Simulation summary

compound & symmetry & theory & result & experimental value \\
\hline
β-BiFeO3 & Pnma & r2SCAN+U shifted to the HSE06 gap & static refractive index n(0) 2.59; electronic dielectric constant 6.68; real part of the complex refractive index at 589 nm 2.75; Δn(λ → ∞) 0.036; Δn at 589 nm 0.040; Abbe value 11 & BiFeO3 (R3c): refractive index 2.6 (film, at 635 nm, transmission); BiFeO3 (R3c): size of the birefringence 0.34 (at 550 nm, optically negative, 297 K, retardation measured on an oblique cut) \\
cesium manganese fluoride (Cs$_{4}$MnF$_{6}$) & R$\bar{3}$c & r2SCAN+U shifted to the HSE06 gap & static refractive index n(0) 1.53; electronic dielectric constant 2.35; real part of the complex refractive index at 589 nm 1.54; Δn(λ → ∞) 0.000; Δn at 589 nm 0.000; Abbe value 71 & - \\
MnBaO$_{2}$At & Cmcm & r2SCAN+U+rVV10 shifted to the HSE06 gap & static refractive index n(0) 2.04; electronic dielectric constant 4.17; real part of the complex refractive index at 589 nm 2.11; Δn(λ → ∞) 0.114; Δn at 589 nm 0.126; Abbe value 20 & - \\
Re$_{2}$Sb$_{4}$O$_{13}$ & P$\bar{1}$ & r2SCAN+rVV10 shifted to the HSE06 gap & static refractive index n(0) 2.13; electronic dielectric constant 4.53; real part of the complex refractive index at 589 nm 2.20; Δn(λ → ∞) 0.049; Δn at 589 nm 0.055; Abbe value 20 & - \\
K$_{2}$HgBr$_{2}$O$_{12}$N$_{2}$ & Pnnm & r2SCAN shifted to the HSE06 gap & static refractive index n(0) 1.73; electronic dielectric constant 3.00; real part of the complex refractive index at 589 nm 1.76; Δn(λ → ∞) 0.171; Δn at 589 nm 0.184; Abbe value 34 & - \\
C$_{11}$H$_{16}$N$_{2}$O$_{2}$SiW & P$\bar{1}$ & r2SCAN+rVV10 shifted to the HSE06 gap & static refractive index n(0) 1.91; electronic dielectric constant 3.66; real part of the complex refractive index at 589 nm 2.02; Δn(λ → ∞) 0.279; Δn at 589 nm 0.411; Abbe value 9.3 & - \\
cesium lithium cerium chloride (CsLiCeCl$_{6}$) & P$\bar{3}$1c & r2SCAN+rVV10 shifted to the HSE06 gap & static refractive index n(0) 1.70; electronic dielectric constant 2.90; real part of the complex refractive index at 589 nm 1.76; Δn(λ → ∞) 0.019; Δn at 589 nm 0.027; Abbe value 14 & - \\
Nb2O5 & C2 & r2SCAN shifted to the HSE06 gap & static refractive index n(0) 2.42; electronic dielectric constant 5.87; real part of the complex refractive index at 589 nm 2.52; Δn(λ → ∞) 0.322; Δn at 589 nm 0.357; Abbe value 20 & Nb2O5 (B, C2/c): refractive index 2.64 (at 632.8 nm) \\
MnP$_{2}$S$_{6}$ & R3 & r2SCAN+rVV10 shifted to the HSE06 gap & static refractive index n(0) 3.18; electronic dielectric constant 10.1; real part of the complex refractive index at 589 nm 3.26; Δn(λ → ∞) 0.531; Δn at 589 nm 0.674; direct absorption onset at α = 1 μm⁻¹ 1.26 eV & - \\
cesium lead arsenide (CsPbAs) & R3m & r2SCAN shifted to the HSE06 gap with spin–orbit coupling & static refractive index n(0) 3.38; electronic dielectric constant 11.4; real part of the complex refractive index at 589 nm 3.56; Δn(λ → ∞) 0.571; Δn at 589 nm 0.757; direct absorption onset at α = 1 μm⁻¹ 0.57 eV & - \\
Mn$_{7}$H$_{4}$P$_{6}$O$_{24}$ & P$\bar{1}$ & r2SCAN+U shifted to the HSE06 gap & static refractive index n(0) 1.67; electronic dielectric constant 2.79; real part of the complex refractive index at 589 nm 1.68; Δn(λ → ∞) 0.032; Δn at 589 nm 0.033; Abbe value 66 & - \\
Co$_{7}$Te$_{4}$O$_{12}$Br$_{6}$ & C2/c & r2SCAN+U shifted to the HSE06 gap & static refractive index n(0) 2.00; electronic dielectric constant 3.98; real part of the complex refractive index at 589 nm 2.06; Δn(λ → ∞) 0.075; Δn at 589 nm 0.091; Abbe value 22 & - \\
InGe2TaO8 & I-4m2 & r2SCAN shifted to the HSE06 gap & static refractive index n(0) 1.98; electronic dielectric constant 3.91; real part of the complex refractive index at 589 nm 2.01; Δn(λ → ∞) 0.093; Δn at 589 nm 0.097; Abbe value 40 & - \\
yttrium scandium nitride (Y$_{2}$ScN$_{3}$) & P$\bar{3}$m1 & r2SCAN shifted to the HSE06 gap & static refractive index n(0) 2.92; electronic dielectric constant 8.50; real part of the complex refractive index at 589 nm 3.25; Δn(λ → ∞) 0.014; Δn at 589 nm 0.021; direct absorption onset at α = 1 μm⁻¹ 1.65 eV & - \\
lithium silver platinum oxide (LiAg$_{3}$Pt$_{2}$O$_{6}$) & C2/m & r2SCAN shifted to the HSE06 gap & static refractive index n(0) 2.64; electronic dielectric constant 6.98; real part of the complex refractive index at 589 nm 2.86; Δn(λ → ∞) 0.070; Δn at 589 nm 0.070; direct absorption onset at α = 1 μm⁻¹ 2.73 eV & - \\
C$_{7}$H$_{14}$Cl$_{2}$O$_{3}$ & Pmn2$_{1}$ & r2SCAN+rVV10 shifted to the HSE06 gap & static refractive index n(0) 1.56; electronic dielectric constant 2.44; real part of the complex refractive index at 589 nm 1.57; Δn(λ → ∞) 0.068; Δn at 589 nm 0.072; Abbe value 70 & - \\
GaSF & Pnnm & r2SCAN+rVV10 shifted to the HSE06 gap & static refractive index n(0) 2.04; electronic dielectric constant 4.18; real part of the complex refractive index at 589 nm 2.10; Δn(λ → ∞) 0.210; Δn at 589 nm 0.237; Abbe value 26 & - \\
orthorhombic copper metagermanate & - & r2SCAN+rVV10 shifted to the HSE06 gap & static refractive index n(0) 1.89; electronic dielectric constant 3.57; real part of the complex refractive index at 589 nm 1.94; Δn(λ → ∞) 0.156; Δn at 589 nm 0.182; Abbe value 24 & electronic permittivity 3 (along y, axis labelled y in source) \\
Ba$_{3}$Po$_{2}$Se & P$\bar{3}$m1 & r2SCAN shifted to the HSE06 gap with spin–orbit coupling & static refractive index n(0) 2.44; electronic dielectric constant 5.96; real part of the complex refractive index at 589 nm 2.88; Δn(λ → ∞) 0.012; Δn at 589 nm 0.012; direct absorption onset at α = 1 μm⁻¹ 1.97 eV & - \\
MgKH$_{2}$F & P4/mmm & r2SCAN shifted to the HSE06 gap & static refractive index n(0) 1.63; electronic dielectric constant 2.64; real part of the complex refractive index at 589 nm 1.65; Δn(λ → ∞) 0.075; Δn at 589 nm 0.086; Abbe value 35 & - \\
thallium nickelate perovskite & P2$_{1}$/c & r2SCAN+U shifted to the HSE06 gap & static refractive index n(0) 3.27; electronic dielectric constant 10.7; real part of the complex refractive index at 589 nm 3.33; Δn(λ → ∞) 0.114; Δn at 589 nm 0.686; direct absorption onset at α = 1 μm⁻¹ 1.56 eV & - \\
C$_{7}$H$_{5}$CuN$_{5}$O$_{3}$ & P$\bar{1}$ & r2SCAN+rVV10 shifted to the HSE06 gap & static refractive index n(0) 1.73; electronic dielectric constant 3.00; real part of the complex refractive index at 589 nm 1.76; Δn(λ → ∞) 0.518; Δn at 589 nm 0.553; Abbe value 35 & - \\
Na3Ca2USe6 & C2/m & r2SCAN+rVV10 shifted to the HSE06 gap & static refractive index n(0) 2.31; electronic dielectric constant 5.35; real part of the complex refractive index at 589 nm 2.50; Δn(λ → ∞) 0.082; Δn at 589 nm 0.118; direct absorption onset at α = 1 μm⁻¹ 2.71 eV & - \\
B$_{2}$S$_{2}$O$_{9}$ & C2 & r2SCAN+rVV10 shifted to the HSE06 gap & static refractive index n(0) 1.62; electronic dielectric constant 2.64; real part of the complex refractive index at 589 nm 1.63; Δn(λ → ∞) 0.036; Δn at 589 nm 0.038; Abbe value 93 & - \\